1. CoPtNiSi3 (Pmm2): DFT (PBEsol) cell volume per atom 13 A^3/atom
2. Al1 In3 P4 (R$\bar{3}$m), uniaxial [0001] strain of +3%, laterally clamped: hybrid DFT (HSE06) theoretical energy band gap 0.0 eV; vs experimental value: Al1 In3 P4 (alloy, P63mc): band gap 2.05 eV (nanostructure, 300 K, cathodoluminescence)
3. In2AlP2As (Cm), on the lattice of In2GaP2As: GW (G0W0@r2SCAN) theoretical minimum direct energy gap 1.776 eV
4. As3 Mo2 (C2/m): CHGNet 0.3.0 (machine-learned potential) cell volume per atom 18 A^3/atom